DFT results

SrPt2Hg3 [P6/mmm], at the lattice parameters of SrPt2Zn3 | DFT (PBEsol) (remark: without LO-TO splitting) | highest-frequency Γ mode without LO–TO splitting 275 1/cm
Ba2SH2 [P-3m1], P = 1.5 GPa | DD-r²SCANH | calculated E_g^dir 4.258 eV
Li2Ca2Br3Cl3 [P1] | HSE06 hybrid DFT | ΔH_f -2.17 eV per atom
Zr2TiRh [P4/mmm] | r2SCAN meta-GGA | D_calc 7.354 g/cm^3 | average nearest-neighbour interatomic distance 2.872 angstrom | lattice constant a 3.293 angstrom | lattice constant c 6.939 angstrom | mean bond length between the Ti site and its 8 nearest neighbours 2.972 angstrom
TaPt [Pmma], +2% axial strain along [001] at fixed cross-section | HSE06 hybrid DFT | calculated bandgap energy 0.00 eV; vs experiment: unstrained TaPt (phase not stated): band gap = 0 eV (a metal, no gap)
AlVO4 [F-43m], +2% biaxial strain in the (001) plane, other dimensions held | DFT-LDA | E(ε) − E(0) 10.52 meV atom⁻¹ | half-trace of the in-plane stress tensor (compression negative) 3.937 GPa
SnSi7 [Amm2] | DFT (PBEsol) | lowest zone-center optical phonon frequency (negative if imaginary) 56.64 1/cm | average κ_L at 300 K 37.23 W/m·K | directionally averaged lattice thermal conductivity at 300 K without isotope scattering 40.52 W/m·K
YIn2AlN4 [Pm] | DFT (PBEsol) (remark: doubtful) | static ε_r 12.8
Ni2AuIn [P4/mmm] | LAK (remark: doubtful) | Fermi velocity averaged over the Fermi surface 4.079 10⁵ m/s
Al4P3As [Pmm2] | HSE06 hybrid DFT | lowest zone-center optical phonon frequency (negative if imaginary) 106.5 1/cm
LiNi2P2 [I4/mmm], ε_biax = +4.5% in the (001) plane | HSE06 hybrid DFT | lowest zone-center optical phonon frequency (negative if imaginary) 116.2 1/cm
Ga4AlP4Sb [Imm2], ε_biax = -1% in the (001) plane | DFT (PBEsol) | E(ε) − E(0) 1.712 meV atom⁻¹ | half-trace of the in-plane stress tensor (compression negative) -1.282 GPa
Ti2IrNi3 [R-3m] | optB88-vdW (remark: doubtful: it includes the strain energy of another functional's geometry) | ΔH_f -0.47 eV per atom
LaNi2P2 [I4/mmm], P = 7.5 GPa | DFT (PBEsol) | volume per atom 14.2 Å3/atom; vs experiment: LaNi2P2 (I4/mmm) at ambient pressure: volume = 15.47 Å³/atom (diffraction)
H2As2ZrO6 [P-3] | r²SCAN+D3(BJ) | ΔH_f -1.69 eV per atom
Cs2HgClBr3 [Immm] | DFT-LDA | volume per atom 35.4 Å3/atom
K2LiOCl [P4/mmm] | r2SCAN meta-GGA (remark: doubtful) | hole conductivity effective mass (directional harmonic mean) 2.074 m_e
Ti4VC4 [I4/m], at the lattice parameters of Ti4HfC4 | optB88-vdW+SOC | density of electronic states g(E) within roughly 0.2 eV on either side of the Fermi level 0.553 states/eV per atom
InAl4N2P3 [R3m], ε_biax = +1% in the (10-10) plane | HISS+SOC | calculated E_g^dir 0.961 eV | E(ε) − E(0) 2.397 meV atom⁻¹ | half-trace of the in-plane stress tensor (compression negative) 2.279 GPa
Sn5Ge3 [P1] | HSE06 hybrid DFT | volume per atom 27.1 Å3/atom
Cs2AgAuTiS4 [C222], at 2 GPa | HISS+SOC | calculated E_g^dir 2.990 eV
CuS [P63mc], -2.4% biaxial strain in the (0001) plane | r2SCAN meta-GGA | density of electronic states g(E) within roughly 0.4 eV on either side of the Fermi level 0.731 states/eV per atom | half-trace of the in-plane stress tensor (compression negative) -2.870 GPa
Ag2Zn [I4/mmm], ε_biax = +1.2% in the (100) plane | MACE-MPA-0 (machine-learned potential) (remark: doubtful: it relaxed to a cell whose proportions differ from the given one's by over 8%) | lowest zone-center optical phonon frequency (negative if imaginary) 81.00 1/cm
HfSnO4 [Cmmm], P = 9 GPa | DFT (PBEsol) | lowest zone-center optical phonon frequency (negative if imaginary) 72.73 1/cm | average κ_L at 300 K 29.08 W/m·K | directionally averaged lattice thermal conductivity at 300 K without isotope scattering 29.57 W/m·K
RbTaF6 [Fm-3m], +2% axial strain along [001] at fixed cross-section | r²SCAN+D3(BJ)-ATM | static ε_r 3.5
TiAsH [F-43m] | BLYP | lowest zone-center optical phonon frequency (negative if imaginary) -437.4 1/cm
Hf3Pt2 [P-3m1] | rev-vdW-DF2 | density of electronic states g(E) within roughly 0.2 eV on either side of the Fermi level 0.930 states/eV per atom
InGe [Fd-3m] | TPSS (remark: doubtful) | Fermi velocity averaged over the Fermi surface 10.48 10⁵ m/s
PbCdSn2Te4 [P2/m], uniaxially strained by -2.4% along [001] | r2SCAN meta-GGA | calculated bandgap energy 0.00 eV
In3Ga2As4Sb [R3m] | PET-OMAD-S (machine-learned potential) | K_0 52 GPa
EuMoCoP2 [I-4m2] | DFT (PBEsol) | elastic stiffness constant C13 65.66 GPa | elastic stiffness constant C33 79.47 GPa | elastic stiffness constant C44 71.87 GPa | largest on-site spin moment 6.695 μB | Poisson's ratio (Hill) 0.234 | longitudinal sound speed in the polycrystalline material 4.695 km/s
CaCu2Sn [P4/mmm], at the lattice parameters of CaPd2Sn | r2SCAN meta-GGA | density of electronic states g(E) within roughly 0.2 eV on either side of the Fermi level 0.423 states/eV per atom | Fermi velocity averaged over the Fermi surface 7.796 10⁵ m/s | polarization-averaged intraband plasma energy 7.362 eV | Drude ħω_p (ab-plane component) 6.282 eV | unscreened plasma frequency along c 9.148 eV | bulk resistivity × MFP, directional mean 9.034 10⁻¹⁶ Ω m²